Q: What does DFT-PBEsol give for MoLaTlO5 (#129) (under 3 GPa)?
A: The volume is 15.9 Å³ per atom.

Task: estimate the GFN1-xTB (tight binding) result for NbMoSe4 (#187) (under 2 GPa).
Answer: volume 18.1 Å³ per atom

Q: What does PBE+U give for NiMn2Cs3O6 (#1)?
A: The volume is 19.6 Å³ per atom.

Task: estimate the PET-OMAD-S (machine-learned potential) result for Bi2LaBaSb2 (#8).
Answer: volume 33.8 Å³ per atom

Task: estimate the DFT-PBEsol result for In2O (Pn-3m).
Answer: volume 21.2 Å³ per atom

Q: What does SevenNet-l3i5 (machine-learned potential) give for HgCuAgI4 (#16) (biaxially strained by +2.4% in the (100) plane)?
A: The volume is 38.5 Å³ per atom.

Q: What does DFT-PBE give for WC-type NbN (P-6m2) (-3.6% biaxial strain in the (10-10) plane)?
A: The volume is 10.4 Å³ per atom.
Measurements on unstrained NbN (P-6m2) find a volume of 10.44 Å³/atom (diffraction).

Q: What does PET-OMat-S (machine-learned potential) give for Ag3Cu3Sn2 (Pm) (+2% biaxial strain in the (001) plane)?
A: The volume is 17.2 Å³ per atom.

Task: estimate the SCAN result for Al3Ga4PAs6 (#160) (under 6 GPa).
Answer: volume 20.9 Å³ per atom

Q: What does PET-MAD-S 1.6 (machine-learned potential) give for LaMg2Te3F (#187) (biaxially strained by +0.8% in the (0001) plane)?
A: The volume is 25.8 Å³ per atom.

Task: estimate the MACE-MPA-0 (machine-learned potential) result for Zn2SeS (P3m1) (P3m1 order with 25% unlike pairs).
Answer: volume 22.0 Å³ per atom

Q: What does MACE-MPA-0 (machine-learned potential) give for LaAuSb2 (P4/nmm)?
A: The volume is 26.7 Å³ per atom.
In the lab, LaAuSb2 (P4/nmm) shows a volume of 25.66 Å³/atom (diffraction).

Task: estimate the DFT-PBEsol result for TiHfPb2O6 (#25) (biaxially strained by +0.5% in the (001) plane).
Answer: volume 13.5 Å³ per atom

Task: estimate the DFT (LDA) result for TiZrHf2O8 (#111) (biaxially strained by -1.5% in the (001) plane).
Answer: volume 10.2 Å³ per atom

Task: estimate the DFT-PBEsol result for AgSeVO5 (#57) (biaxially strained by +1.5% in the (100) plane).
Answer: volume 13.3 Å³ per atom

Q: What does PET-OMAD-S (machine-learned potential) give for ordered In0.5Ga0.5Sb (#156) (-3% strain applied along the [11-20] axis)?
A: The volume is 31.1 Å³ per atom.